* (112̄0) trigonal ordered CdS₀.₅Se₀.₅ surface (P3m1, no. 156), d_slab = 8.4 Å: HSE06@PBE theoretical smallest direct gap 2.522 eV
* orthorhombic KRb₃Ni₂O₄ (Amm2, no. 38): r²SCAN (remark: doubtful: it includes the strain energy of another functional's geometry) formation energy -1.3 eV per atom
* (1 0 0) tetragonal ThRu₂Ge₂ surface (I4/mmm, no. 139), d_slab = 6.4 Å: r²SCAN surface energy 2.0 J/m²
* (112̄0) trigonal LiGaS₂ surface (P3m1, no. 156), d_slab = 3.8 Å: DFT-LDA theoretical smallest direct gap 3.215 eV [experiment: bulk LiGaS2 (Pna21): band gap 4.15 eV]
* orthorhombic ordered Hf₀.₅Ti₀.₅Si₂ (Amm2, no. 38), neutral missing Ti atom, pure-element reservoirs, 30-atom supercell: MACE-MPA-0 (machine-learned potential) formation energy 3.3 eV
* monoclinic NbMoS₄ (Cm, no. 8), 2D sheet, layer number N = 1: SevenNet-0 (machine-learned potential) (remark: doubtful: it includes the strain energy of another functional's geometry) formation energy -1.0 eV per atom
* (0001) rhombohedral InGaO₃ surface (R3̄, no. 148), d_slab = 14.1 Å: GGA-PBEsol theoretical smallest direct gap 1.703 eV [experiment: bulk InGaO3 (β-Ga2O3 type, C2/m): band gap 3.3 eV (approximate)]
* B12AsP (R3m): PET-OMat-S (machine-learned potential) volume 9 Å³ per atom
* NbWReS₆, neutral missing S atom (next to 2 Nb and 1 W) in a sheet, pure-element reservoirs, 27-atom supercell: SevenNet-l3i5 (machine-learned potential) formation energy 2.0 eV
* (1 0 0) monoclinic ZnSnO₃ surface (C2/m, no. 12), d_slab = 19.0 Å: HSE06@PBE theoretical band gap 2.2 eV [experiment: bulk ZnSnO3 (R-3): optical gap 3.7 eV (at an unstated temperature, by optical absorption)]
* (1 0 0) tetragonal NaLiAsPN₄ surface (I4̄, no. 82), d_slab = 12.4 Å: revPBE electron affinity 3.0 eV
* rhombohedral HfZrCN (R3m, no. 160), neutral antisite N on the C sublattice, referenced to the elemental phases, 28 atoms per supercell, biaxial ε∥ = +2% in (0001): GGA-PBE formation energy -1.5 eV